DFT results

At the evGW0@PBEsol level, monoclinic AuAlS2 in C2/c (ε_biax = +0.75% in the (001) plane) shows a calculated band gap of 1.36 eV.
At the WC level, trigonal GaSiSb in P-3m1 (using the GaGeSb cell parameters) shows a calculated band gap of 0.00 eV.
According to HSE06, trigonal Ca2MgO3 in P-3m1 has a calculated band gap of 5.74 eV.
At the HSE06 level, rhombohedral strontium zirconate (SrZrO3) in R3c shows a calculated band gap of 5.27 eV.
According to LDA, trigonal YSc3C2Se2 in P3m1 has a calculated band gap of 0.00 eV.
At the HSE06 level, orthorhombic HgZn2TeSe2 in Imm2 shows a calculated band gap of 0.92 eV.
According to PBEsol, epsilon-bismuth oxide (ε_biax = -3% in the (100) plane) has a calculated band gap of 2.14 eV. In experiments on unstrained Bi2O3 (monoclinic alpha (JCPDS 71-2274), P21/c), the band gap is 2.79 eV (powder, UV-vis diffuse reflectance).
At the LDA level, tetragonal ordered Zr2.5Ti0.5ZnIn2 in I4/mmm shows a calculated band gap of 0.00 eV.
At the LDA (VWN) level, trigonal Ge3S5Te in P31m (remark: doubtful: the gap is so narrow that the bands may be crossed or inverted) shows a calculated band gap of 0.03 eV.
According to vdW-DF-cx, SrLaAgGe in F-43m has a calculated band gap of 0.00 eV.
At the LAK level, cubic Nb3Pd in Pm-3n (using the V3Pd cell parameters) shows a calculated band gap of 0.00 eV.
At the HISS level, tetragonal InSc3Ag2 in P4/mmm shows a calculated band gap of 0.00 eV.
According to LDA, tetragonal VPd2Ag in P4/mmm has a calculated band gap of 0.00 eV.
According to r2SCAN0, rhombohedral K3RbBeAs2 in R3m has a calculated band gap of 2.38 eV.
According to r²SCAN, Fe2PtPd in P4/mmm (+2.4% biaxial strain in the (001) plane, other dimensions held) has a calculated band gap of 0.00 eV.
According to r2SCAN+rVV10, cinnabar-type mercuric oxide (ε_biax = +4.5% in the (11-20) plane, all other strains zero) has a calculated band gap of 1.79 eV. Experiment gives unstrained HgO (Pnma) a band gap of 2.15 eV (300 K).
According to r2SCAN+D3(BJ)-ATM, monoclinic ZrTe2S in P21/m (using the TiTe2S cell parameters) has a calculated band gap of 0.00 eV.
At the r2SCAN0 level, NaLiCd2I6 in Cm shows a calculated band gap of 4.27 eV.
According to evGW@r2SCAN, tetragonal Zr3Pd4Bi2As2 in I-42m has a calculated band gap of 0.51 eV.
According to BLYP, cubic Ba2SrSeO6 in Fm-3m has a calculated band gap of 2.81 eV.
At the HSE06 level, orthorhombic MgPb2S2Se in Immm shows a calculated band gap of 0.99 eV.
At the DD-RSH-CAM level, Al2GaAs3 in R3 (on the lattice of Al2GaP3) shows a calculated band gap of 2.10 eV.
At the HSE06 level, hexagonal W2AlC in P63/mmc (using the Ti2AlC cell parameters) shows a calculated band gap of 0.00 eV.
At the TPSSh level, hexagonal silica (SiO2) in P6322 ([11-20], [1-100] shear strain component = +1.12%) shows a calculated band gap of 6.82 eV. In the lab, unstrained SiO2 (phase not stated) shows a band gap of 9.0 eV (indirect).
At the HSE06 level, tetragonal TiRuRh2 in P4/mmm shows a calculated band gap of 0.00 eV.
According to B3PW91, rhombohedral lanthanum(III) selenide (La2Se3) in R-3c has a calculated band gap of 3.58 eV. Experimentally, La2Se3 (I-43d) has a band gap of 2.3 eV.
According to LDA, monoclinic Sc6S2Se2Te5 in C2/m has a calculated band gap of 0.42 eV.
At the DSH+SOC level, orthorhombic ordered BiSBr0.5I0.5 in Pmm2 shows a calculated band gap of 1.36 eV.
According to ωB97X, tetragonal YZrTaO6 in P42nm has a calculated band gap of 10.20 eV.
At the B1WC level, rhombohedral LiSnAs in R-3m shows a calculated band gap of 0.32 eV.
At the HSE06 level, monoclinic Mg2CdSc6In3 in C2/m (ε_biax = +2.4% in the (100) plane) shows a calculated band gap of 0.00 eV.
At the HSE06 level, trigonal AgTlSnCl6 in P312 shows a calculated band gap of 2.94 eV.